Calculated properties

Formula, Symmetry, observed, Method, Cell volume per atom [A^3/atom]
Ba2AuScO6, Fm-3m, -, r2SCAN meta-GGA, 13.7
CaCd2Sb2, P-3m1, volume = 28.44 Å³/atom (diffraction), r2SCAN+rVV10, 28.4
HoPtAs, P6_3/mmc, -, r2SCAN meta-GGA, 19.8
CsSn2O2F5, Cmmm, -, r2SCAN+rVV10, 18.4
ThGa2, P4/nmm, ThGa2 (I41/amd): volume = 21.95 Å³/atom (diffraction), GGA-PBE, 22.7
EuZn2As2, P-3m1, -, r2SCAN+rVV10, 21.3
ScZrN2, R-3m, -, r2SCAN meta-GGA, 11.7
BaCu, P6_3/mmc, -, GGA-PBE, 36.0
LiBaPdGe, P2_1/m, -, GGA-PBE, 24.8
YIn(PO4)2, I-4m2, -, r2SCAN meta-GGA, 11.5
Ba3CaNd8Pd4O20, Pnc2, -, r2SCAN meta-GGA, 14.9
Zr2Ga3Sb, Pmma, -, r2SCAN meta-GGA, 19.9
LaBi, Fm-3m, -, GGA-PBEsol, 35.2
CsKSi2H6, R-3m, -, r2SCAN meta-GGA, 20.9
CsY2Te3, P-3m1, -, GGA-PBE, 36.0
CaCuAs, P6_3/mmc, -, r2SCAN+rVV10, 19.6
Na3ZnAlO4, I222, -, r2SCAN meta-GGA, 14.3
Ba5Pt3Sb, R3m, -, r2SCAN+rVV10, 37.5
Ba2Cu7Se6, Amm2, -, r2SCAN meta-GGA, 20.8
LaRuPO, P4/nmm, -, r2SCAN meta-GGA, 17.4
Ir3Ga, I4/mmm, -, r2SCAN meta-GGA, 14.2
LaRhGe, Pnma, -, GGA-PBEsol, 19.7
InHfS2, R-3m, -, r2SCAN meta-GGA, 24.6
La2MgNi2, P4/mbm, -, r2SCAN meta-GGA, 22.6